{"compound": "TaSe2", "space_group": "P63/mmc", "system": "sheet, 4 layers", "method": "LDA", "work function φ [eV]": 5.70, "expt.": "TaSe2 (P63/mmc): work function = 5.5 eV (film, 4 layers, in-situ ultraviolet photoemission)"}
{"compound": "Cu5Zn", "space_group": "P-3m1", "system": "(10-10) surface, 6.6 Å film", "method": "PBEsol", "work function φ [eV]": 4.57}
{"compound": "Zr2CN", "space_group": "P4/mmm", "system": "(110) slab, thickness t = 7.0 Å", "method": "AM05", "work function φ [eV]": 2.75}
{"compound": "Ag2Sr", "space_group": "Imma", "system": "(110) slab, thickness t = 4.0 Å", "method": "PBE", "work function φ [eV]": 2.28}
{"compound": "PtZrSi2", "space_group": "Pmn21", "system": "(100) slab, thickness t = 6.1 Å", "method": "LDA", "work function φ [eV]": 4.53}
{"compound": "SnNa3", "system": "film with its surfaces parallel to the (100) planes, approx. thickness 10 Å, Cd instead of the outermost Na", "method": "PW91", "work function φ [eV]": 3.26}
{"compound": "hcp metallic lead", "system": "(10-10) slab, thickness t = 12.0 Å", "method": "LDA", "work function φ [eV]": 3.80, "expt.": "Pb (Fm-3m): work function = 4 eV (photoelectric)"}
{"compound": "AuPd", "space_group": "P4/nmm", "system": "(100) slab, thickness t = 7.2 Å", "method": "PBE", "work function φ [eV]": 4.98}
{"compound": "6R-TaS2", "space_group": "R3m", "system": "sheet, 1 layer", "method": "PBE+D3(BJ)", "work function φ [eV]": 5.04, "expt.": "TaS2 (P63/mmc): work function = 5.6 eV"}
{"compound": "WNb2", "space_group": "Fmmm", "system": "(001) slab, thickness t = 13.7 Å", "method": "PBEsol", "work function φ [eV]": 4.57}
{"compound": "PdNi", "space_group": "R-3m", "system": "(11-20) slab, thickness t = 5.4 Å", "method": "PBE", "work function φ [eV]": 4.70}
{"compound": "Bi3Pd2Pt", "space_group": "R-3c", "system": "(11-20) slab, thickness t = 7.4 Å", "method": "PBEsol", "work function φ [eV]": 4.34}
{"compound": "CoYC2", "space_group": "Amm2", "system": "(010) slab, thickness t = 9.0 Å", "method": "revPBE", "work function φ [eV]": 3.96}
{"compound": "TiNb", "space_group": "I41/amd", "system": "(110) surface, 4.6 Å film", "method": "PBEsol", "work function φ [eV]": 4.43}
{"compound": "MoSe2 (molybdenum(IV) selenide)", "space_group": "P21/m", "system": "two-dimensional structure, 4 monolayers", "method": "r²SCAN+D3(BJ)", "work function φ [eV]": 5.35, "expt.": "MoSe2 (phase not stated): work function = 4.3 eV (n-type, exfoliated monolayer on graphene/SiC, Kelvin probe microscopy)"}
{"compound": "ordered Ta0.5Nb0.5C", "space_group": "P-6m2", "system": "(11-20) slab, thickness t = 4.5 Å", "method": "PW91", "work function φ [eV]": 3.94}
{"compound": "corundum V2O3", "space_group": "R-3c", "system": "(0001) surface, 4.7 Å film", "method": "PBEsol", "work function φ [eV]": 3.25, "expt.": "V2O3 (R-3c): work function = 4.9 eV (average for clean surface)"}
{"compound": "AgAu", "system": "film with its surfaces parallel to the (11-20) planes, approximately 7 Å thick", "method": "PBE", "work function φ [eV]": 4.68}
{"compound": "AlB2-type HfB2", "space_group": "P6/mmm", "system": "(11-20) surface, 6.3 Å film", "method": "r2SCAN", "work function φ [eV]": 4.26, "expt.": "HfB2 (P6/mmm): work function = 3.54 eV (extrapolated to 0 K from linear high-temperature dependence)"}
{"compound": "alpha-tungsten diphosphide", "system": "(100) slab, thickness t = 7.4 Å", "method": "vdW-DF2", "work function φ [eV]": 4.70}
{"compound": "rock-salt TiN", "space_group": "Fm-3m", "system": "(110) surface, 4.5 Å film", "method": "PBE", "work function φ [eV]": 3.22, "expt.": "TiN (Fm-3m): work function = 3.74 eV"}
{"compound": "LaCeTe6", "space_group": "Amm2", "system": "two-dimensional structure, 2 monolayers", "method": "PBE+D3(BJ)", "work function φ [eV]": 4.80}
{"compound": "NiTiSi2", "system": "film with its surfaces parallel to the (100) planes, slab thickness of about 8 Å, indexed in the ordered cell, Ti atoms nearest the surface replaced with Zr", "method": "PBE", "work function φ [eV]": 3.94}
{"compound": "ReSTe", "space_group": "F-43m", "system": "(001) slab, thickness t = 15.3 Å", "method": "SCAN", "work function φ [eV]": 4.80}